| crystal | symmetry | system | measured | theory | result |
|---|---|---|---|---|---|
| monoclinic SrC2 | - | - | - | SCAN+rVV10 | computed minimum direct band gap 2.765 eV |
| 4H-SiC | - | +0.8% uniaxial deformation along [11-20] | unstrained SiC (cubic, F-43m): smallest direct gap 6.0 eV (300 K) | MN15-L | computed minimum direct band gap 3.678 eV |
| tetragonal Ba3Sc2Cu2O5S2 | I4/mmm | -2.25% strain along [001], no Poisson relaxation | unstrained Ba3Sc2Cu2O5S2 (I4/mmm): band gap 3.24 eV (powder, diffuse reflectance) | evGW@r²SCAN | computed minimum direct band gap 3.171 eV |
| BeCdGeS3O | P1 | +2% biaxial strain in the (010) plane | - | HSE06 | computed minimum direct band gap 3.058 eV |
| delafossite CuGaO2 | R-3m | +1% biaxial strain in the (10-10) plane | unstrained CuGaO2 (Pna21): band gap 1.47 eV (powder, diffuse reflectance absorption edge) | HSE06 | computed minimum direct band gap 3.657 eV; ΔE vs. the undeformed cell 2.714 meV atom⁻¹; avg. in-plane stress (+ = tension) 3.894 GPa |
| Ga7AlP8 | R3m | - | - | LDA | computed minimum direct band gap 1.612 eV |
| In3AlN4 | Pm | - | - | PBEsol | computed minimum direct band gap 0.365 eV |
| rhombohedral KRhSe2 | R3m | - | - | r²SCANh | computed minimum direct band gap 1.887 eV |
| monoclinic C2H6Zn | P21/c | at 1 gigapascals | - | GLLB-SC | computed minimum direct band gap 7.286 eV |
| triclinic NaInP2Se3S3 | P1 | lattice parameters set to NaAlP2Se3S3 values | - | M08-SO | computed minimum direct band gap 4.871 eV |
| Pb7SnSe8 | Fm-3m | - | - | r²SCAN0 | computed minimum direct band gap 1.058 eV |
| tetragonal TaNO | I41md | -3% (001) biaxial strain | unstrained TaNO (C2/m): smallest direct gap 2.59 eV (powder, optical) | LC-ωPBE | computed minimum direct band gap 8.487 eV; ΔE vs. the undeformed cell 27.85 meV atom⁻¹; avg. in-plane stress (+ = tension) -10.75 GPa |
| Hf2GeS4Se2 | Cm | -1% uniaxial strain along [010] | - | HSE06+D3(BJ) | computed minimum direct band gap 1.166 eV; ΔE vs. the undeformed cell 0.957 meV atom⁻¹; axial stress under uniaxial loading (tensile positive) -1.409 GPa |
| rhombohedral CsLaS2 | R-3m | - | - | DD-RSH-CAM | computed minimum direct band gap 4.149 eV |
| orthorhombic HfPbGe2O8 | Cmmm | lattice parameters set to HfSnGe2O8 values | - | r²SCAN0 | computed minimum direct band gap 4.076 eV |
| rhombohedral Ca2BiIO6 | R3 | - | - | LC-ωPBE | computed minimum direct band gap 8.055 eV; Hill shear modulus 23.27 GPa; VRH-averaged elastic modulus E 62.37 GPa; C11 118.7 GPa; C12 59.01 GPa; C13 42.06 GPa |
| In5Al2P4As3 | R3m | +1.6% biaxial strain in the (0001) plane | - | mTASK | computed minimum direct band gap 1.644 eV |
| rhombohedral MgBi2HfO6 | R3 | applied [11-20]–[0001] shear of +1.5% | - | HSE06 | computed minimum direct band gap 4.465 eV; ΔE vs. the undeformed cell 0.293 meV atom⁻¹; shear stress 0.431 GPa |
| monoclinic AsS2 | C2/m | - | - | LDA | computed minimum direct band gap 1.324 eV |
| rhombohedral Sc2Te3 | R-3c | - | - | TPSSh | computed minimum direct band gap 1.020 eV |
| CsRbLiRhBr6 | P3m1 | - | - | B3PW91 | computed minimum direct band gap 3.317 eV |
| monoclinic Sc2S3 | C2/c | - | Sc2S3 (Fddd): band gap 2.8 eV | vdW-DF3-opt1 | computed minimum direct band gap 1.112 eV |
| orthorhombic HfGeO4 | Cmmm | +2% (001) biaxial strain | - | rMS-RPBEl | computed minimum direct band gap 1.784 eV |
| rhombohedral Mg4ZnSe5 | R3m | - | - | SCAN | computed minimum direct band gap 2.465 eV |